Calculated properties

| compound | space group | case | method | volume [Å³ per atom] | lab value |
|---|---|---|---|---|---|
| ClCsF₆ | R3̄m | +1% uniaxial strain along [11-20] | SCAN+rVV10 | 17 | - |
| AuMgZnZr | F4̄3m | - | hybrid DFT (HSE06) | 18 | - |
| Os6AlSi | P4/mmm | - | MS-PBEl | 14 | - |
| SnPb4SeTe4 | C2/m | +1% uniaxial strain along [001] | SG4 | 32 | - |
| tungstenite (S₂W) | P6₃/mmc | -3% uniaxial strain along [1-100] | rev-vdW-DF2 | 18 | unstrained S2W (P63/mmc): volume 17.68 Å³/atom (diffraction) |
| IrLa₂Ni₂ | Immm | - | vdW-DF3-opt1 | 19 | - |
| Ni₂Ti | Fd3̄m | -1.6% uniaxial strain along [001] | EAM (force field) | 13 | - |
| Ag₃AuCa₂ | R3̄m | - | hybrid DFT (HSE06) | 22 | - |
| AgCu₂Pt | P6̄m2 | - | DFT (r2SCAN) | 14 | - |
| NVW | P31m | - | r2SCAN+rVV10 | 11 | - |
| Al₂In₃P₅ | Imm2 | - | PET-MAD-S 1.6+D3(BJ) (machine-learned potential) | 23 | - |
| Ag₃Au₂In | P6̄m2 | - | SOGGA | 17 | - |
| RbLiMgS2 | I-4m2 | - | LAK | 23 | - |
| Ca₂FN₂ | C2/c | -2% biaxial strain in the (001) plane | DFT (r2SCAN) | 14 | - |
| As₂Cu₃K₂Rb | R3̄m | - | r2SCAN+D4 | 25 | - |
| Al₃AsN₂ | I4̄m2 | - | hybrid DFT (HSE06) | 14 | - |
| AlInN₂ | Pmc2₁ | - | PET-OMAD-S (machine-learned potential) | 13 | - |
| BPbTi₃ | Pm3̄m | - | DFT-PBEsol | 16 | - |
| Ba₂CdMg₃Sb₄ | C222 | - | DFT-PBEsol | 30 | - |
| AlGa₂In₂P₅ | R3m | - | PET-MAD-S 1.6 (machine-learned potential) | 22 | - |
| MgSO4 | Pmn21 | - | DFT-PBEsol | 11 | MgSO4 (Pnma): volume 11.39 Å³/atom (300 K, diffraction) |
| HfTe₂ | P6₃mc | -1% biaxial strain in the (0001) plane | optB88-vdW | 32 | - |
| As₄Ba₃P₂Sr₃ | P6̄2m | - | PET-OMAD-S (machine-learned potential) | 31 | - |
| ZrMoN2 | P312 | - | TPSS | 11 | - |